We ran DFT (LDA) on ordered Al0.5In0.5GaS3 (R3, no. 146) and found that its computed widest gap near the Fermi level is 0.801 eV and its computed gap between filled and empty levels is 0.801 eV.
When a neutral K vacancy in KTaO3 (Pm-3m) (40-atom cell) is calculated with DFT-PBE, the computed widest gap near the Fermi level is 2.173 eV and the computed gap between filled and empty levels is 0.000 eV. Experiment gives undoped KTaO3 (perovskite, cubic, Pm-3m) a band gap of 3.65 eV (77 K, second of two analyses, Faraday effect).
When aluminum replacing silicon (Al_Si) in H2ZnSiO4 (Pm, no. 6) (substituted fraction x = 1/4) is calculated with WC (remark: doubtful: the moment doesn't fit the electron count, so bands are partly filled on this k-mesh), the computed widest gap near the Fermi level is 3.676 eV and the computed gap between filled and empty levels is 0.000 eV.
When Co5NaO3F5 (Cm, no. 8) is calculated with DFT-HSE06 (remark: not the ground state), the computed widest gap near the Fermi level is 2.703 eV, the computed gap between filled and empty levels is 2.703 eV and the largest spin moment on one atom is 2.596 μB.
When a neutral nitrogen-site vacancy (V_N) (next to 4 Al) in Al2ScN3 (P6_3mc, no. 186) (48 atoms per supercell) is calculated with DFT-r2SCAN, the computed widest gap near the Fermi level is 2.416 eV and the computed gap between filled and empty levels is 0.000 eV.
When litharge (lead(II) oxide) is calculated with PBE0@PBE, the computed widest gap near the Fermi level is 2.709 eV and the computed gap between filled and empty levels is 2.709 eV. As measured, it has a band gap of 1.8 eV (tetragonal alpha-PbO (litharge), single crystal, reflectivity).
When ordered Ba0.5Sr0.5F2 (R-3m, no. 166) is calculated with WC, the computed widest gap near the Fermi level is 6.500 eV and the computed gap between filled and empty levels is 6.500 eV.
When a neutral Al interstitial in wurtzite AlN (P63mc) (48-atom cell) is calculated with SCAN, the computed widest gap near the Fermi level is 2.217 eV and the computed gap between filled and empty levels is 0.486 eV. Experimentally, undoped AlN (P63mc) has a band gap of 6.28 eV.
We ran PBE+D3(BJ) on carbon replacing nitrogen (C_N) (site 4 of 8) in GeSi2N4 (Pm, no. 6) (12.5% C substitution) and found that its computed widest gap near the Fermi level is 2.494 eV and its computed gap between filled and empty levels is 0.000 eV.
We ran WC on 24R-silicon carbide and found that its computed widest gap near the Fermi level is 1.628 eV and its computed gap between filled and empty levels is 1.628 eV. In the lab, SiC (R3m) shows a band gap of 2.73 eV (24R).
When neutral fluorine at an interstitial site (F_i) in GaInO3 (P6_3/mmc, no. 194) (30 atoms per supercell) is calculated with DFT-PBE (remark: doubtful), the computed widest gap near the Fermi level is 1.505 eV. When undoped GaInO3 (β-Ga2O3 type, C2/m) is measured, the band gap is 3.3 eV (approximate).
We ran DFT-HSE06 on ordered Cd0.5Mg0.5S0.75Se0.25 (Pmm2, no. 25) and found that its computed widest gap near the Fermi level is 2.840 eV and its computed gap between filled and empty levels is 2.840 eV.
When LiGaS2 (Pmn21) is calculated with HSE06@PBE, the computed widest gap near the Fermi level is 2.562 eV and the computed gap between filled and empty levels is 2.562 eV. Measurements on LiGaS2 (Pna21) find a band gap of 4.15 eV.
We ran HSE06@PBE on neutral antisite aluminum on the gallium sublattice (Al_Ga) (site 2 of 3) in ordered Ga0.5Al0.5N (P3m1, no. 156) (48 atoms per supercell) and found that its computed widest gap near the Fermi level is 3.808 eV and its computed gap between filled and empty levels is 3.808 eV.
When a neutral Ge-on-Be antisite (site 1 of 2) in Be2SiGeAs4 (I-4) (32-atom cell) is calculated with DFT-PBE, the computed widest gap near the Fermi level is 0.310 eV and the computed gap between filled and empty levels is 0.000 eV.
We ran DFT-HSE06 on Hg3Cd3Se2STe3 (Cm, no. 8) and found that its computed widest gap near the Fermi level is 0.225 eV and its computed gap between filled and empty levels is 0.225 eV.